MgLuZn in P-62m, on the lattice of MgLaZn by PBEsol => lowest zone-centre optic mode frequency (negative when imaginary) 58.41 cm^-1
Ba2Pd3Ga in Pmm2, on the lattice of Ba2Au3Ga by HSE06 => lowest zone-centre optic mode frequency (negative when imaginary) 40.98 cm^-1
trizirconium tetranitride in R-3m by PET-OMAD-S (machine-learned potential) => cell volume per atom 12 Å³ per atom [measured: Zr3N4 (I-43d): volume = 10.94 Å³/atom (diffraction)]
Hg3S2Te in I-4m2 by PBEsol => bulk modulus 53 GPa
TiAuSi2 in P4/mmm by LDA => theoretical bandgap 0.0 eV
MnNi2Ga in P4/mmm, cell parameters taken from MnIr2Ga by PBEsol => magnetic moment 1.2 μ_B/atom [measured: unstrained MnNi2Ga (Fm-3m): saturation moment per atom = 1.05 μB]
CuMn2As2O8 in P-1, cell parameters taken from CuZn2As2O8 by MACE-MPA-0 (machine-learned potential) => lowest zone-centre optic mode frequency (negative when imaginary) 87.02 cm^-1
Ba2SrO3 in Immm, -3% [010] uniaxial strain by LDA => theoretical direct band gap 1.720 eV
CaNi2InZn2 in P-3m1, cell parameters taken from CaNi2AgZn2 by PBEsol => lowest zone-centre optic mode frequency (negative when imaginary) 102.5 cm^-1
MgCdCuInSe4 in Cm by PBEsol+D3 (remark: doubtful: it includes the strain energy of another functional's geometry) => ΔEf -0.6 eV atom⁻¹
Ba2CuNiO4 in C2/m by PBEsol (remark: without LO-TO splitting) => maximum zone-center phonon frequency (no LO-TO splitting) 565 cm^-1
YAuNi in Imma by r2SCAN => theoretical bandgap 0.0 eV
A15 V3Sn in Pm-3n, (001) in-plane biaxial strain of -0.5% by CHGNet 0.3.0 (machine-learned potential) => cell volume per atom 15 Å³ per atom [measured: unstrained V3Sn (Pm-3n): volume = 15.23 Å³/atom (diffraction)]
K2HfCl2I4 in C2/m by HLE16 => average high-frequency dielectric constant 3.042, long-wavelength index of refraction (isotropic average) 1.744
Nb3Ga2 in P4/mbm by optB88-vdW (remark: doubtful: it includes the strain energy of another functional's geometry) => ΔEf -0.3 eV atom⁻¹
PtSnTe3S in P3m1, -1% [11-20] uniaxial strain by r2SCAN+rVV10 => DOS near EF (about ±0.2 eV) 0.335 states/eV per atom, strain energy per atom 0.469 meV atom⁻¹, longitudinal stress in uniaxial tension (+) or compression (−) -0.661 GPa
K2InBiI6 in R-3 by PBEsol => ΔEf -1.0 eV atom⁻¹
Hf2Ti2O in P-3m1 by PBEsol+DMFT => highest long-lived on-site d-electron moment in the paramagnetic (PM) phase 0.202 μ_B, maximum short-time (τ = 0) d-shell moment 1.666 μ_B, quasiparticle mass enhancement 1.206
sodium lanthanum titanate in R3 by r2SCAN => θD from elastic constants 529.8 K
LaAuO3 in R-3c by PBEsol (remark: without LO-TO splitting) => maximum zone-center phonon frequency (no LO-TO splitting) 533 cm^-1
Br2ICl in C2/m by HSE06+D3 (remark: without LO-TO splitting) => maximum zone-center phonon frequency (no LO-TO splitting) 279 cm^-1
ordered Ba0.5Sr0.5Au2 in P6/mmm by SCAN (remark: doubtful: it includes the strain energy of another functional's geometry) => ΔEf -0.9 eV atom⁻¹
Rb2TlI3 in Immm, (001) in-plane biaxial strain of -0.75% by HSE06 => cell volume per atom 49 Å³ per atom
Hf2PtNiGe2 in R3m, cell parameters taken from Ti2PtNiGe2 by CAM-B3LYP => theoretical bandgap 3.5 eV
ordered MgS0.5Te0.5 in P3m1, (0001) in-plane biaxial strain of +0.75% by CAM-B3LYP => lowest zone-centre optic mode frequency (negative when imaginary) 73.69 cm^-1
Cd5SnS5Te in P3m1 by MACE-MPA-0 (machine-learned potential) (remark: without LO-TO splitting) => maximum zone-center phonon frequency (no LO-TO splitting) 250 cm^-1
Cu2ZnI2Cl2 in Cmm2 by HSE06 => theoretical bandgap 3.0 eV
La4Pt in P2/m by PBEsol => DOS near EF (about ±0.2 eV) 1.387 states/eV per atom, Voigt–Reuss–Hill shear modulus 8.53 GPa, aggregate Young's modulus Y (VRH) 23.19 GPa, Poisson's ratio νH in the Hill approximation 0.359, polycrystalline P-wave velocity 2.268 km s⁻¹, polycrystalline shear wave velocity 1.062 km s⁻¹
HfVGe in P4/nmm by r2SCAN => DOS near EF (about ±0.4 eV) 0.421 states/eV per atom
ordered Mg0.25Zn0.75Se0.75Te0.25 in Amm2, +3% (001) biaxial strain, out-of-plane dimension fixed by DD-r2SCANH => theoretical direct band gap 2.465 eV
ordered W0.5Mo0.5Ru in Pmmm by HISS => lowest zone-centre optic mode frequency (negative when imaginary) 99.40 cm^-1
InNbO4 in P2/c by HSE12s+SOC (remark: without LO-TO splitting) => maximum zone-center phonon frequency (no LO-TO splitting) 847 cm^-1 [measured: highest zone-centre phonon = 817 cm⁻¹ (powder, Raman spectroscopy)]